r²SCAN predicts that MnFeCoSn in F-43m has a mean density of states in a window of roughly ±0.2 eV centred on EF of 1.033 states/eV per atom, an avg. Fermi velocity vF of 2.653 10⁵ m/s, a near-EF spin polarization of -51.31 % and a highest spin magnetic moment among all atomic sites of 3.134 μ_B.
GGA-PBEsol gives the lanthanum arsenide LaAs in No. 194 (NiAs-type starting geometry) (remark: doubtful) a mean density of states in a window of roughly ±0.2 eV centred on EF of 0.144 states/eV per atom.
When unstrained Mn3SnC (cubic antiperovskite, Pm-3m) is measured, the ordered moment is 2.5 μB (for Mn, 6 K, neutron powder diffraction). GGA-PBE predicts that the manganese tin carbide Mn3SnC in No. 221 (+2% biaxial strain parallel to (001)) has a mean density of states in a window of roughly ±0.2 eV centred on EF of 0.859 states/eV per atom, a near-EF spin polarization of -30.49 %, a highest spin magnetic moment among all atomic sites of 1.250 μ_B, a strain-induced change in total energy of 12.59 meV atom⁻¹ and an average of the two in-plane principal stresses (tension taken as positive) of 8.097 GPa.
LDA (VWN) gives the Au-Na compound Au2Na in No. 227 a mean density of states in a window of roughly ±0.2 eV centred on EF of 0.244 states/eV per atom.
WC predicts that ZrMoN2 in P-6m2 has a mean density of states in a window of roughly ±0.2 eV centred on EF of 0.260 states/eV per atom and an avg. Fermi velocity vF of 2.239 10⁵ m/s.
GGA-PBEsol gives Ti3CN2 in Immm (-1.2% biaxial strain in the (010) plane) a mean density of states in a window of roughly ±0.2 eV centred on EF of 0.345 states/eV per atom, a strain-induced change in total energy of 6.356 meV atom⁻¹ and an average of the two in-plane principal stresses (tension taken as positive) of -9.027 GPa.
GGA-PBE gives the hafnium zirconium niobium nitride HfZrNbN3 in No. 44 (-0.8% biaxial strain parallel to (001)) a mean density of states in a window of roughly ±0.2 eV centred on EF of 0.321 states/eV per atom, a strain-induced change in total energy of 2.418 meV atom⁻¹ and an average of the two in-plane principal stresses (tension taken as positive) of -4.088 GPa.
SCAN gives Cr3Si-type Mo3Si (remark: doubtful) a mean density of states in a window of roughly ±0.2 eV centred on EF of 0.464 states/eV per atom.
r²SCAN gives C3GePb4 in No. 38 a mean density of states in a window of roughly ±0.2 eV centred on EF of 0.168 states/eV per atom.
LAK gives Sr2BiNbO6 in P4/mmm a mean density of states in a window of roughly ±0.2 eV centred on EF of 0.125 states/eV per atom.
GGA-PBEsol predicts that Ge3Si3VW2 in No. 8 has a mean density of states in a window of roughly ±0.2 eV centred on EF of 0.329 states/eV per atom.
PW91 gives the Cu-Co compound CuCo3 in No. 166 a mean density of states in a window of roughly ±0.2 eV centred on EF of 1.015 states/eV per atom, an avg. Fermi velocity vF of 3.010 10⁵ m/s, a near-EF spin polarization of -67.87 % and a highest spin magnetic moment among all atomic sites of 1.710 μ_B.
GGA-PBE gives the platinum lead antimonide Pt6PbSb in No. 123 (remark: doubtful) a mean density of states in a window of roughly ±0.2 eV centred on EF of 0.521 states/eV per atom.
r²SCAN gives PbHgSe2 in R-3m (at 1 GPa) a mean density of states in a window of roughly ±0.2 eV centred on EF of 0.138 states/eV per atom.
rSCAN gives the gallium nitride Ga4N in No. 215 a mean density of states in a window of roughly ±0.2 eV centred on EF of 0.473 states/eV per atom.
WC predicts that the lead germanide PbGe3 in No. 115 has a mean density of states in a window of roughly ±0.2 eV centred on EF of 0.120 states/eV per atom.